First-principles data

NbWMo, (010)-oriented slab, ≈9-Å-thick layer, indices in the ordered crystal's lattice basis
functional: revPBE
D(E) averaged from about 0.2 eV below to about 0.2 eV above E<sub>F</sub>: 0.853 states/eV per atom

MnP-type nickel monosilicide
functional: GGA-PBE
formation enthalpy: -0.48 eV per atom
observed: formation enthalpy = -89.6 kJ/mol (298 K)

(0001) AuAg<sub>2</sub> surface in P-3m1, trigonal, 7.2 Å thick layer
functional: revPBE
γ<sub>surf</sub>: 0.85 J/m2

Ni2MnIn in Fm-3m, (110) surface, 6.3 Å film
functional: GGA-PBEsol
γ<sub>surf</sub>: 1.62 J/m2

zinc blende indium(III) antimonide
functional: r²SCAN+rVV10
volume: 34.8 Å³ per atom
observed: volume = 34.12 Å³/atom (diffraction)

(110) rock salt barium sulphide surface, 4.4 Å thick layer
functional: WC
theoretical energy band gap: 2.57 eV
observed: bulk BaS (Fm-3m): band gap = 4.0 eV

CsRbZrF<sub>6</sub> in P3m1, trigonal
functional: GGA-PBEsol
bulk modulus B: 23 GPa

HfSSe in P3m1, trigonal, freestanding sheet, 3-layer-thick film
functional: PBE0@PBE
remark: doubtful: the k-mesh, or the interpolation on it, may be too coarse
IP: 6.44 eV